According to GGA-PBE, orthorhombic AsMnS in Pnma, orthorhombic (remark: not the ground state) has a net magnetization of 1.33 μB/atom.
At the HSE level, MnPbO4 in Cmmm (on the lattice of MnSnO4) shows a net magnetization of 0.50 μB/atom.
According to GGA-PBE, monoclinic Mn2OS in P21/m, monoclinic (-0.8% equibiaxial strain in (100)) has a net magnetization of 0.00 μB/atom.
At the GGA-PBE level, orthorhombic CoGeY in Pnma, orthorhombic shows a net magnetization of 0.00 μB/atom.
At the r²SCAN level, Co5Ge2Si3 in P4/mmm shows a net magnetization of 0.39 μB/atom.
At the PBE+U level, orthorhombic BaGdGe in Pnma, orthorhombic shows a net magnetization of 2.66 μB/atom.
According to r²SCAN, orthorhombic MnS4V in Cmmm, orthorhombic (remark: doubtful) has a net magnetization of 0.37 μB/atom.
According to PW91, orthorhombic Fe4STe3 in Pmm2, orthorhombic has a net magnetization of 0.85 μB/atom.
According to r²SCAN, CsCl-type DyMg has a net magnetization of 2.50 μB/atom.
According to GGA-PBE, tetragonal HfO6RuSr2 in P4/mmm, tetragonal (at p = 8 GPa) has a net magnetization of 0.18 μB/atom.
At the GGA-PBE level, monoclinic Ag3LiO6Rh2 in C2/m, monoclinic (uniaxial strain ∥ [001]: +4.5%, transverse dimensions constant) (remark: doubtful: the smearing may have much effect on the result) shows a net magnetization of 0.17 μB/atom.
According to GGA-PBEsol, MnFeNi6 in P4/mmm (-3% biaxial strain in the (001) plane, other dimensions held) has a net magnetization of 1.16 μB/atom.
At the PBEsol+U level, rhombohedral AlSe3V in R32, rhombohedral shows a net magnetization of 0.40 μB/atom.
At the PBE+U level, tetragonal MnO6Sr2Ti in P4/mmm, tetragonal (at p = 12 GPa) (remark: not the ground state) shows a net magnetization of 0.30 μB/atom.
At the PBE+D3(BJ) level, VAsCl in Amm2 (-1.6% uniaxial strain along [001]) shows a net magnetization of 0.00 μB/atom.
According to PBE+U, SrV3O8 in P21/m has a net magnetization of 0.08 μB/atom.
At the WC level, tetragonal CoCuLa2Sb4 in P-4m2, tetragonal (-1.5% equibiaxial strain in (001)) (remark: doubtful) shows a net magnetization of 0.15 μB/atom.
At the PBE+U level, MgZnMn3O8 in P63mc shows a net magnetization of 0.69 μB/atom.
According to PBE+U, orthorhombic BGaMnO4 in Ccc2, orthorhombic has a net magnetization of 0.00 μB/atom.
At the GGA-PBEsol level, orthorhombic Se8TaTi2V in Cmm2, orthorhombic shows a net magnetization of 0.13 μB/atom.
At the GGA-PBE level, orthorhombic Ge2InMnSr2 in Pnma, orthorhombic shows a net magnetization of 0.62 μB/atom.
At the GGA-PBE level, hexagonal FeGeSc in P-62m, hexagonal shows a net magnetization of 0.59 μB/atom.
At the PBE+U level, triclinic Mn4O13Sb2Sn2 in P1, triclinic shows a net magnetization of 0.00 μB/atom.
According to GGA-PBE, cubic perovskite CoO3Sr in Pm-3m, cubic (ferromagnetic (111) sheets with alternating magnetization) has a net magnetization of 0.00 μB/atom. When CoO3Sr (cubic perovskite, Pm-3m) is measured, the saturation moment per atom is 0.5 μB.